AlNa2Ge [P4/nmm, No. 129] was studied in DFT-r2SCAN, where its net magnetic moment μ equals 0.00 μB per atom.
In experiments on ZnGeN2 (Pna21), the volume is 11.40 Å³/atom (diffraction). ZnGeN2 (zinc germanium nitride) [I-42d, No. 122] was studied in DFT-r2SCAN, where its cell volume per atom equals 11.3 Å3/atom.
Within DFT-r2SCAN, Pb2TlMgY2 [Immm, No. 71] is found to have a volumetric mass density of 8.33 g/cm^3, a formation energy ΔEcp relative to the most competing phases of 22 meV atom⁻¹ and an electronic DOS g(EF) of 0.38 per eV per atom.
Within r²SCAN+D4, PoS2 [P-3m1, No. 164] is found to have a me* of 0.20 m₀.
CsPbF3 (cesium lead fluoride) [R3c, No. 161] was studied in DFT-r2SCAN, where its theoretical band gap equals 4.09 eV.
Within r²SCAN+rVV10, HgPt2Te [P-6m2, No. 187] is found to have a heat of formation of -0.13 eV/atom.
Within DFT-r2SCAN, Th2LiN3 [P-3m1, No. 164] is found to have a net magnetic moment μ of 0.00 μB per atom.
Within DFT-r2SCAN, Co2SmO2 [C2/m, No. 12] is found to have a heat of formation of -1.48 eV/atom.
InGa2AsP2 [C2] was studied in r²SCAN+rVV10, where its electron density-of-states effective mass equals 0.10 m₀, its minimum directional electron effective mass equals 0.10 m₀, its electron effective mass in the heaviest direction equals 0.11 m₀, its energy separation to the next conduction band at the CBM equals 0.47 eV, its hole DOS mass equals 1.07 m₀ and its effective hole mass mh* along the direction of smallest mass equals 0.36 m₀.
Measurements on BaTiO3 (R3m) find a static permittivity of 500 (trigonal perovskite, 173 to 203 K, approximate, below 100 MHz). rhombohedral barium titanate was studied in DFT-r2SCAN, where its static relative permittivity equals 38.8.
CaZr(BO3)2 (calcium zirconium borate) [R-3, No. 148] was studied in r²SCAN+rVV10, where its static relative permittivity equals 11.3.
Within r²SCAN, of the electrons alone, at long wavelengths, NbAgCs2Te4 [Fddd, No. 70] is found to have a Δn of 0.317 and a refractive index of 2.344.
Al2NbLi [I4/mmm, No. 139] was studied in DFT-r2SCAN, where its maximum on-site magnetic moment equals 0.97 μB, its magnetization equals 0.28 T, its absolute value of the spin polarization at EF equals 9 % and its min(E_non-FM) − EFM equals 39 meV per magnetic atom.
TaH2 (tantalum dihydride) [Fm-3m, No. 225] was studied in DFT-r2SCAN, where its volumetric mass density equals 13.24 g/cm^3, its formation energy ΔEcp relative to the most competing phases equals 45 meV atom⁻¹, its E_coh equals 4.32 eV/atom and its electronic DOS g(EF) equals 0.34 per eV per atom.
Within r²SCAN, for the best-conducting or the mean polarisation, In4HgNi [Cmmm, No. 65] is found to have a first plasmon energy Ep (best-conducting or mean polarisation) of 11.75 eV.
Within DFT-r2SCAN, cubic perovskite NbEuO3 (remark: the magnetic order is undecided) is found to have a net magnetic moment μ of 1.39 μB per atom.